HfV2SnO8 (space group I-42m, #121) was studied in PBE+U, where its heat of formation equals -2.57 eV per atom.

AlTaO4 (space group I41/a, #88) was studied in DFT (PBEsol), where its heat of formation equals -2.99 eV per atom.

Within MACE-MPA-0 (machine-learned potential), Si6C5Ge (space group P3m1, #156) (remark: doubtful: it includes the strain energy of another functional's geometry) is found to have a heat of formation of -0.07 eV per atom.

Pb2SnHf3O9 (space group P-3m1, #164) was studied in r2SCAN meta-GGA (remark: doubtful), where its heat of formation equals -2.66 eV per atom.

Within DFT-LDA, Sn8C7Ge (space group P3m1, #156) is found to have a heat of formation of 0.83 eV per atom.

Sn3ZnO4 (space group R3m, #160) was studied in rev-vdW-DF2, where its heat of formation equals -1.28 eV per atom.

LaSi2TaO8 (space group I-4m2) was studied in DFT (PBE) (remark: doubtful: it includes the strain energy of another functional's geometry), where its heat of formation equals -2.93 eV per atom.

LiMnPO4 (space group P-421m, #113) was studied in LAK (remark: not the ground state; doubtful: it includes the strain energy of another functional's geometry), where its heat of formation equals -2.48 eV per atom.

Within PET-OMat-S (machine-learned potential), ScAlN2 (space group C2/m, #12) is found to have a heat of formation of -1.51 eV per atom.

SrCaPt10 (space group P6/mmm, #191) was studied in r2SCAN meta-GGA, where its heat of formation equals -0.59 eV per atom.

Ba3Zr2HfO9 (space group P-3m1) was studied in revTPSS (remark: doubtful: it includes the strain energy of another functional's geometry), where its heat of formation equals -3.39 eV per atom.

Nb6CN2 (space group P-3m1, #164) was studied in r2SCAN meta-GGA, where its heat of formation equals -0.85 eV per atom.

Within MACE-MPA-0 (machine-learned potential), AgGaSeTe (space group P4mm) is found to have a heat of formation of 0.06 eV per atom.

Within PBE+D3(BJ), Ca2N (space group R-3m, #166) is found to have a heat of formation of -0.81 eV per atom.

Within DFT (PBE), YIn2GaO6 (space group R3, #146) is found to have a heat of formation of -2.08 eV per atom.

HfSiO4 (space group P321) was studied in MACE-MPA-0 (machine-learned potential), where its heat of formation equals -3.14 eV per atom. In the lab, HfSiO4 (I41/amd) shows a formation enthalpy of -2050 kJ/mol (powder, 298 K, drop solution calorimetry).

Within DFT (PBEsol), In2GaAlN4 (space group P-4m2, #115) is found to have a heat of formation of -0.49 eV per atom.

LaZn2SnAs (space group P4/nmm, #129) was studied in DFT (PBEsol), where its heat of formation equals -0.50 eV per atom.

Within revPBE, NaS (space group P63/mmc, #194) (remark: doubtful: it includes the strain energy of another functional's geometry) is found to have a heat of formation of -0.22 eV per atom. Experimentally, Na2S2 (P-62m) has a formation enthalpy of -94.9 kcal/mol (298 K).

Within rSCAN, In2O2Te (space group I4/mmm, #139) (remark: doubtful: it includes the strain energy of another functional's geometry) is found to have a heat of formation of -1.06 eV per atom.

Within PBE+D3(BJ), PbSiC2 (space group R3m, #160) (remark: doubtful: it includes the strain energy of another functional's geometry) is found to have a heat of formation of 0.83 eV per atom.

Within PBEsol+D3(BJ), LaBiAl2O6 (space group P4/nbm, #125) (remark: doubtful: it includes the strain energy of another functional's geometry) is found to have a heat of formation of -2.84 eV per atom.

Within DFT (PBE), PtCu2 (space group Immm, #71) is found to have a heat of formation of -0.12 eV per atom.

YAlO3 (space group C2/m, #12) was studied in MACE-MPA-0+D3(BJ) (machine-learned potential), where its heat of formation equals -3.35 eV per atom. When YAlO3 (perovskite, Pnma) is measured, the formation enthalpy is -1813.4 kJ/mol (298 K).